| compound | space group | system | method | remark | result | experimental value |
|---|---|---|---|---|---|---|
| CoPt3 | I4/mmm | - | EAM (force field) | - | elastic constant C44 103.7 GPa; Hill-averaged Poisson ratio 0.373; longitudinal wave speed cL in a polycrystal 4.518 km s⁻¹; shear sound speed (polycrystalline) 2.033 km s⁻¹; Debye temperature ΘD from the average sound velocity 283.6 K | - |
| magnesium tungsten oxide | Cmcm | - | DD-r²SCANH | - | calculated Eg (direct) 7.764 eV | MgWO4 (P2/c): optical gap = 4.17 eV (at an unstated temperature, by ultraviolet–visible spectroscopy, on a sample made by solid-state reaction) |
| FeCo2PdN | P4/mmm | - | HSE06 | - | density of states within about 0.2 eV of the Fermi energy 0.241 states/eV per atom; spin polarisation of the electronic states near the Fermi level -70.02 %; highest spin magnetic moment among all atomic sites 3.297 μB | - |
| 27R-carborundum | R3m | +1% uniaxial deformation along [0001] | r2SCAN | without LO-TO splitting | ω_max(Γ) 946 cm⁻¹ | unstrained SiC (3C (zinc blende), F-43m): highest zone-centre phonon = 797.5 cm⁻¹ (292 K, FTIR reflectance) |
| CaBeZnTe3 | P3m1 | - | HSE06 | - | average electron effective mass 0.17 m0 | - |
| Pb5S2Se3 | R3m | - | LDA | - | average electron effective mass 0.35 m0 | - |
| SiSn | P-6m2 | - | GFN1-xTB (tight binding) | - | cell volume per atom 27 Å³/atom | - |
| Ca2Mg2Au4AlGa | C222 | -4.5% biaxial (010) strain at constant perpendicular cell length | SCAN | doubtful | density of states within about 0.2 eV of the Fermi energy 0.389 states/eV per atom | - |
| MgNa2SiSe4 | I-42m | on the lattice of MgAg2SiSe4 | HSE06 | - | lowest optical-branch frequency at the BZ center (negative for an imaginary mode) 45.93 cm⁻¹ | - |
| Mg2TeS | Cm | - | AFQMC | - | cohesive energy 3.350 eV/atom | - |
| Ca2TiO4 | Pbam | - | DD-RSH-CAM | - | calculated E_gap 5.9 eV | - |
| Ga3AlP2Sb2 | P3m1 | +2% uniaxial deformation along [11-20] | PET-OMat-S (machine-learned potential) | - | E_strain 2.356 meV/atom; longitudinal stress in uniaxial tension (+) or compression (−) 1.510 GPa | - |
| TaPt6Al | P4/mmm | - | PET-OMat-S (machine-learned potential) | without LO-TO splitting | ω_max(Γ) 230 cm⁻¹ | - |
| Al5P4Sb | Cm | - | MACE-MPA-0 (machine-learned potential) | - | Debye temperature ΘD from the average sound velocity 444.6 K | - |
| Zr8AgAuIn2 | C2/m | - | LAK | - | density of states within about 0.4 eV of the Fermi energy 0.812 states/eV per atom | - |
| LiBa4AuC2O10 | I-42m | - | HSE06 | - | average electron effective mass 1.69 m0 | - |
| Hf4Cr | I4/m | - | PBEsol | - | elastic constant C33 215.3 GPa; elastic constant C44 40.30 GPa; Hill-averaged Poisson ratio 0.352; longitudinal wave speed cL in a polycrystal 3.551 km s⁻¹; shear sound speed (polycrystalline) 1.696 km s⁻¹; Debye temperature ΘD from the average sound velocity 211.8 K | - |
| NaHBrI | Pm | - | MVS | doubtful | directional harmonic mean hole mass ⟨1/mh*⟩⁻¹ 1.108 m0 | - |
| TiNiCuIn | F-43m | - | OFR2 | - | density of states within about 0.2 eV of the Fermi energy 0.508 states/eV per atom; mean Fermi speed 3.290 10⁵ m/s | - |
| MoSbBi | I4/mmm | P = 4 GPa | vdW-DF-cx | - | calculated E_gap 0.0 eV | - |
| GeSi7 | I-42m | (001) biaxial strain, ε = +2% | PET-MAD-S 1.6 (machine-learned potential) | - | E_strain 7.197 meV/atom; avg. in-plane stress (+ = tension) 2.762 GPa | - |
| BiSc3S2Te4 | R3m | - | LDA | - | average electron effective mass 0.59 m0 | - |
| SrAg2GeSi | Fmm2 | - | PBEsol | - | density of states within about 0.4 eV of the Fermi energy 0.318 states/eV per atom | - |
| SrMgLaIn | P4mm | - | r2SCAN | - | density of states within about 0.2 eV of the Fermi energy 0.735 states/eV per atom; mean Fermi speed 3.203 10⁵ m/s; direction-averaged Drude plasma frequency 2.747 eV; ab-plane unscreened plasma frequency 2.824 eV; Drude plasma energy ħω_p along the c axis 2.584 eV; orientation-averaged ρλ product 27.14 10⁻¹⁶ Ω m² | - |